First-principles data

BaSrOSe (P4/mmm); DFT-PBE; volume per atom 27.5 Å³ per atom
MoReS4 (#6), +3% isotropic strain within the (001) plane; PBE+D3(BJ) (remark: doubtful: the average over energy may be far from the value at the Fermi level itself, and can even change the other way); average DOS within approximately ±0.2 eV of the Fermi level 0.553 states/eV per atom
MnTe (#225); DFT (LDA) (remark: not the ground state); Debye temperature (elastic) 274.9 K; vs measured: MnTe (hexagonal, P63/mmc): Debye temperature = 160 K
Sn4S2TeSe (Pm); rVV10; lowest zone-center optical phonon frequency (negative if imaginary) 29.59 1/cm
Cu2InAlO4 (#10); DFT-PBE; ΔHf -1.55 eV atom⁻¹
LuBa2Cu3O6 (#123); PET-OMat-S (machine-learned potential); volume per atom 15.0 Å³ per atom; vs measured: volume = 14.55 Å³/atom (diffraction)
fcc Fe (#225); DFT-PBE (remark: not the ground state); elastic modulus C12 142.8 GPa; elastic modulus C44 178.9 GPa; maximum site-projected spin moment 1.105 μB; vs measured: C12 = 122 GPa (fcc, 1428 K), C44 = 77 GPa (γ (fcc), single crystal, 1428 K, adiabatic, approximate), ordered moment = 0.7 μB (γ, for Fe, neutron diffraction)
K5Fe2MnO6 (#122); PBE+U; ΔHf -1.60 eV atom⁻¹
Sr2HfSnO6 (P4/mmm), on the lattice of Sr2TiSnO6; DFT-PBE; theoretical energy band gap 3.24 eV
NbCrCN (#156), keeping the NbMoCN lattice; DFT-PBEsol (remark: doubtful); average DOS within approximately ±0.2 eV of the Fermi level 0.525 states/eV per atom; average Fermi velocity 2.237 10⁵ m/s
MgZnO2 (R-3m), -2.25% uniaxial strain along [0001]; DFT-PBEsol; εs 15.4
TmFe4Ge2 (P42/mnm); DFT-PBE; volume per atom 14.0 Å³ per atom
Sr4IBr7 (#8); TPSS; conduction-band effective mass 0.35 m_0
LaZn2AlAs (#129); WC; average DOS within approximately ±0.2 eV of the Fermi level 0.315 states/eV per atom
InGa2AlO6 (#146); PBE+D3; conduction-band effective mass 0.25 m_0
SnSO4, isolated sheet; DFT-PBEsol; ionization potential 8.05 eV
In3GaSe3S (#156), -3% isotropic strain within the (0001) plane; PBE+D3(BJ); lowest zone-center optical phonon frequency (negative if imaginary) 18.06 1/cm
Cd2MgS2Se (Imm2); HSE06@PBE; theoretical min. direct gap 2.495 eV
YGaAlN3 (#8), +0.75% uniaxial strain parallel to [001]; DFT-PBEsol; theoretical min. direct gap 2.577 eV
Ge3Sn3Si2 (#8), at 4.5 gigapascals; SCAN; DOS at EF 0.016 states/eV per atom
orthorhombic tridymite (SiO2) (#20), +3% uniaxial strain parallel to [010]; DFT-PBEsol; reciprocal of the direction-averaged inverse hole effective mass 4.308 m_0; energy difference ΔE with respect to the unstrained lattice 2.546 meV/atom; uniaxial tensile stress (negative in compression) 2.050 GPa
tausonite (SrTiO3), -1.5% uniaxial strain parallel to [111]; DFT-HSE06; theoretical energy band gap 3.28 eV; vs measured: unstrained SrTiO3 (Pm-3m): band gap = 3.2 eV (298 K)
CdHg4S5 (#119); SCAN (remark: doubtful: it includes the strain energy of another functional's geometry); ΔHf -0.28 eV atom⁻¹
TaNbC2 (Pmmn); DFT-r2SCAN; volumetric mass density 11.03 g/cm³; average distance from each atom to its closest neighbor 2.223 Å; lattice constant a 3.165 Å; b lattice parameter 4.476 Å; lattice parameter c 6.329 Å; ⟨dNN⟩ (C site, 6-fold coordination) 2.238 Å